Simulation summary

| crystal | symmetry | case | functional | remark | result | expt. |
|---|---|---|---|---|---|---|
| InAlN2 | P3m1 | lattice fixed to that of GaAlN2 | optB86b-vdW | - | m_e* 0.22 m0 | - |
| zincblende SiGe | F-43m | - | GGA-PBE | without LO-TO splitting | top zone-centre optical mode 401 cm⁻¹ | Si0.5Ge0.5 (diamond-type random alloy, Fd-3m): highest zone-centre phonon 490 cm⁻¹ (film, 300 K, Raman scattering) |
| Ti4Pt3NiGe4 | R3m | ε_biax = +3% in the (0001) plane, all other strains zero | GGA-PBEsol | - | calculated direct band gap 1.102 eV | - |
| BiPTe2 | P3m1 | on the lattice of BiAsTe2 | MACE-MPA-0+D3(BJ) (machine-learned potential) | - | bulk modulus 36 GPa | - |
| ZnWO3 | R-3c | +1% strain applied along the [11-20] axis | GGA-PBEsol | - | near-Fermi-level density of states (DOS, window half-width ≈ 0.2 eV) 0.406 states/eV per atom; elastic strain energy 0.756 meV/atom; uniaxial stress (tension positive) 2.554 GPa | - |
| TiNbCN | R3m | lattice fixed to that of CrNbCN | DFT-LDA | - | near-Fermi-level density of states (DOS, window half-width ≈ 0.2 eV) 0.352 states/eV per atom | - |
| WMo3N4 | P-6m2 | - | GGA-PBE | - | elastic stiffness c33 730.9 GPa; elastic stiffness c44 215.3 GPa | - |
| scandium tantalate | P-4m2 | - | SevenNet-0 (machine-learned potential) | without LO-TO splitting | top zone-centre optical mode 668 cm⁻¹ | - |
| CoPd2Si6 | P-3m1 | - | MACE-MPA-0 (machine-learned potential) | doubtful: it relaxed to a cell whose proportions differ from the given one's by over 8% | elastic stiffness c11 173.1 GPa; elastic stiffness c12 124.9 GPa; elastic stiffness c13 124.1 GPa; elastic stiffness c33 190.2 GPa; elastic stiffness c44 -59.96 GPa | - |
| BaCaRe2H18 | P-3m1 | +1.2% strain applied along the [0001] axis | PET-OMat-S (machine-learned potential) | - | V/N 9.5 Å3/atom | - |
| TiCr4Re24 | I-43m | - | GGA-PBE | - | formation energy per atom 0.01 eV per atom | - |
| beta-tellurium trioxide | - | - | GGA-PBEsol | - | unit-cell parameter a 4.965 Å; unit cell dimension c 13.13 Å; D_calc 6.241 g/cm^3; average nearest-neighbor distance 1.934 Å; shortest O–neighbor distance in the first coordination shell 1.934 Å; largest O–ligand distance in the first coordination shell 1.934 Å | a = 4.901, c = 13.03 Å (powder X-ray diffraction), density 5.07 g/cm³ |
| Pb2P2S7 | C2 | uniaxial strain ∥ [001]: +1%, transverse dimensions constant | mBJ | doubtful | m_e* 0.76 m0 | - |
| RhCo2Ni | P3m1 | - | PET-OMat-S (machine-learned potential) | without LO-TO splitting | top zone-centre optical mode 286 cm⁻¹ | - |
| Ni2GeSi | Pmn2_1 | biaxial ε_∥ = +2%, (001) plane | SevenNet-l3i5 (machine-learned potential) | - | V/N 13.0 Å3/atom | - |
| ZrMoSi4 | P2 | uniaxial strain ∥ [001]: +1.6%, transverse dimensions constant | revTPSS | - | near-Fermi-level density of states (DOS, window half-width ≈ 0.4 eV) 0.315 states/eV per atom | - |
| In3SbPAs | P3m1 | - | PET-OMAD-S+D3(BJ) (machine-learned potential) | - | elastic stiffness c44 18.74 GPa; Poisson's ratio (Voigt–Reuss–Hill average) 0.325; hardness (Vickers, empirical estimate) 3.303 GPa; polycrystalline longitudinal sound velocity 3.883 km/s; S-wave velocity of the polycrystalline material 1.977 km/s; Debye temperature Θ_D from the average sound velocity 216.4 K | - |
| tantala | Cmmm | ε_biax = +3% in the (001) plane, all other strains zero | PET-OMAD-S (machine-learned potential) | - | elastic strain energy 40.36 meV/atom; average in-plane stress (tensile positive) 14.53 GPa | - |
| CsCl-type LiAg | - | - | GGA-PBEsol | - | near-Fermi-level density of states (DOS, window half-width ≈ 0.2 eV) 0.293 states/eV per atom; modulus of rigidity (Hill average) 14.61 GPa; Young's modulus (Voigt–Reuss–Hill average) 39.91 GPa; elastic stiffness c11 53.62 GPa; elastic stiffness c12 47.50 GPa; elastic stiffness c44 35.38 GPa | - |
| cubic lithium bismuthide | - | - | GGA-PBEsol | - | lowest zone-centre optic mode frequency (negative when imaginary) 168.9 cm⁻¹ | - |
| Si4C3Ge | Pmm2 | at 8 GPa | rev-vdW-DF2 | - | V/N 12.6 Å3/atom | - |
| chalcopyrite cadmium germanium phosphide | - | +1.5% strain applied along the [100] axis | GLLB-SC | - | calculated direct band gap 1.513 eV | unstrained CdGeP2 (I-42d): band gap 1.8 eV |
| Mo3NbN4 | Cmmm | - | revPBE | - | near-Fermi-level density of states (DOS, window half-width ≈ 0.2 eV) 0.613 states/eV per atom | - |
| wurtzite aluminum nitride | P6_3mc | biaxial ε_∥ = -1.6%, (10-10) plane | GLLB-SC | - | calculated direct band gap 6.579 eV | unstrained AlN (wurtzite, P63mc): band gap 6.28 eV (300 K) |